Calculated properties

Within PBEsol, copper aluminate spinel is found to have a cell parameter a of 8.084 angstrom. When it is measured, a = 8.09 Å (H1_1 (spinel type), diffraction). chalcopyrite lithium indium telluride [I-42d] was studied in PBEsol, where its V/N equals 32 Å^3/atom. zincblende gallium nitride(110) surface (9.5 Å thick film) was studied in LDA, where its IP equals 6.0 eV. Experimentally, GaN (P63mc) has an ionisation energy of 7.5 eV (p-type; sum of electron affinity and band gap). Within PBE, HfSn3O8 [I-42m] is found to have a highest phonon frequency at q = 0 for the cell used in the calculation of 697.1 cm^-1. RuCoSi2 [P21] was studied in PBEsol, where its V/N equals 12 Å^3/atom. Cl substituting for Se in zinc-blende CdSe [F-43m] (1 in 16) was studied in PBEsol+D3(BJ) (remark: doubtful: it includes the strain energy of another functional's geometry), where its ΔE_sub equals 0.2 eV. Ti2GeSi3 [P2] was studied in PBEsol, where its near-Fermi-level density of states (DOS, window half-width ≈ 0.4 eV) equals 0.352 states/eV per atom. scheelite-type zirconium germanate(001) surface (7.9 Å thick film) was studied in PBEsol, where its conduction band minimum below the vacuum level equals 3.6 eV. Within PBE, Sc2GeSiO7 [Cm] is found to have an E_form of -2.8 eV atom⁻¹. A neutral O vacancy (site 4 of 4) in Ba3HfPb2O9 [P4/mmm] (30-atom cell) was studied in r²SCAN (remark: doubtful: the average over energy may be far from the value at the Fermi level itself, and can even change the other way), where its near-Fermi-level density of states (DOS, window half-width ≈ 0.4 eV) equals 0.054 states/eV per atom. A neutral Sb antisite on the In site (Sb_In) in InSbNi2O6 [R3] (supercell size: 40 atoms, reference: pure elements) was studied in TPSS (remark: not the ground state; doubtful: it includes the strain energy of another functional's geometry), where its E_f equals 1.4 eV. A 2D form of Sb2Cl3I3 [P31m] (N = 2 layers) was studied in rSCAN, where its computed smallest valence-to-conduction band gap at the same k-point equals 2.129 eV. zincblende tantalum carbide(110) surface (6.8 Å thick film) was studied in rev-vdW-DF2, where its conduction band minimum below the vacuum level equals 4.3 eV. Within PBE, rhombohedral barium titanate is found to have a cell parameter a of 5.728 angstrom and a c-axis lattice parameter of 7.071 angstrom. Measurements on it find a = 5.656, c = 6.953 Å (diffraction). Within PBEsol, LiAg3H4F8 [R-3m] (remark: doubtful) is found to have a direction-averaged hole mass mh (harmonic mean) of 7.369 m_0. Within PBE, rutile vanadium dioxide(100) surface (6.8 Å thick film) is found to have a magnetization M of 0.3 μB/atom. A sheet of HfZrS2Se2 [C2/m] (1 layer) was studied in PBE+D3(BJ), where its IP equals 5.7 eV. Within SevenNet-l3i5 (machine-learned potential), a neutral Co antisite on the Zr site (Co_Zr) in ZrCo2 [Fd-3m] (24-atom host supercell, Zr-rich regime) is found to have an E_f of 1.6 eV. Within HSE06, In4AlGa3O12 [R3] (remark: doubtful: it includes the strain energy of another functional's geometry) is found to have a mixing energy relative to InAlO3 and InGaO3 in the R3c structure of 3.465 meV per atom. Within PBE, Nb3CN2(010) surface [Immm] (4.4 Å thick film) is found to have a surface energy of 1.2 J/m2. Within TPSS, Sn-site In (In_Sn) in zeta′-Au5Sn (1/4 substitution) is found to have a near-Fermi-level density of states (DOS, window half-width ≈ 0.4 eV) of 0.292 states/eV per atom. A neutral Cu antisite on the Al site (Cu_Al) in AlCu [R-3m] (32-atom host supercell, Cu-rich regime) was studied in PBE, where its E_f equals -0.2 eV. Within LDA, a 2D form of 1T-cobalt ditelluride (N = 2 layers) is found to have a near-Fermi-level density of states (DOS, window half-width ≈ 0.2 eV) of 0.606 states/eV per atom. Within PBE, the (010) surface of TiVO4 [Cmmm] (6.6 Å film) is found to have an average nearest-neighbor distance ⟨dNN⟩ of 1.845 angstrom, a film thickness measured between the outermost atomic centers of 5.883 angstrom and a shortest nearest-neighbor distance of 1.776 angstrom.